Computed values

GGA-PBEsol gives monoclinic Mn<sub>2</sub>Fe<sub>5</sub>Pd<sub>3</sub> (space group #10) (remark: doubtful) an enthalpy of formation of 0.1 eV per atom.

DFT-LDA predicts that tetragonal WCo<sub>2</sub>Zn (space group #123) ((001) in-plane biaxial strain of -2.4%) has a volume per atom of 12 Å³/atom.

GGA-PBEsol predicts that rhombohedral Na<sub>4</sub>CdAs<sub>2</sub> (space group #166) has a m<sub>h</sub>* (harmonic average over directions) of 0.611 m_e.

GGA-PBEsol predicts that LiCd2AlTe4 (space group I-42m) has a bulk modulus B of 35 GPa.

HSE predicts that Sn3Pb3C4Ge2 (space group Pmm2) (-2% uniaxial strain along [100]) has an electronic DOS in a window of about ±0.4 eV centered on the Fermi energy of 0.101 states/eV per atom.

DFT-LDA predicts that tetragonal Sc<sub>3</sub>PtAu<sub>2</sub> (space group #123) has an electronic DOS in a window of about ±0.2 eV centered on the Fermi energy of 0.736 states/eV per atom.

HISS predicts that orthorhombic Fe<sub>2</sub>Co<sub>3</sub>PtNi<sub>2</sub> (space group #65) has an electronic DOS in a window of about ±0.2 eV centered on the Fermi energy of 0.287 states/eV per atom, a spin polarization around the Fermi energy of -48.19 % and a max. atomic spin moment m<sub>s</sub> of 3.323 μ_B.

GGA-PBEsol gives CdSiP2 (space group I-42d) (+0.75% biaxial strain in the (001) plane) a m<sub>h</sub>* (harmonic average over directions) of 0.259 m_e, a strain energy E<sub>s</sub> of 0.679 meV atom⁻¹ and an average in-plane normal stress (+ tensile, − compressive) of 0.748 GPa. In the lab, unstrained CdSiP2 (chalcopyrite, I-42d) shows a hole mass of 0.7 m_e.

GGA-PBEsol predicts that hexagonal La<sub>6</sub>CoSn<sub>2</sub> (space group #189) has a volume per atom of 29 Å³/atom.

B1WC predicts that orthorhombic Ba<sub>2</sub>In<sub>2</sub>O<sub>5</sub> (space group #46) has a calculated bandgap of 2.1 eV. In experiments on it, the optical gap is 2.94 eV (at an unstated temperature, by diffuse reflectance spectroscopy, on a polycrystal).

LAK gives SrPb5Te6 (space group C2/m) (remark: doubtful: it includes the strain energy of another functional's geometry) an enthalpy of formation of -0.7 eV per atom.

rev-vdW-DF2 predicts that Hf4Mo (space group Fmmm) (remark: doubtful: it includes the strain energy of another functional's geometry) has an enthalpy of formation of 0.1 eV per atom.

PET-MAD-S 1.6 (machine-learned potential) predicts that monoclinic K<sub>2</sub>PbSnGeS<sub>4</sub> (space group #8) (remark: without LO-TO splitting) has a highest optical phonon frequency at Γ of 311 cm^-1.

DFT-LDA predicts that cubic MnAgCuAl (space group #216) ((001) in-plane biaxial strain of +1%) has a local orbital moment on the most magnetic species of 0.010 μ_B.

r²SCAN predicts that FePt3 (space group I4/mmm) (remark: not the ground state) has a net magnetization of 0.0 μ_B/atom. Experimentally, Fe0.25Pt0.75 (alloy, Fm-3m) has a saturation moment per atom of 0.94 μB (4.2 K, magnetization).

SevenNet-l3i5 (machine-learned potential) gives trigonal Re<sub>3</sub>S<sub>5</sub>Se (space group #156) (remark: doubtful: it includes the strain energy of another functional's geometry) an enthalpy of formation of -0.3 eV per atom.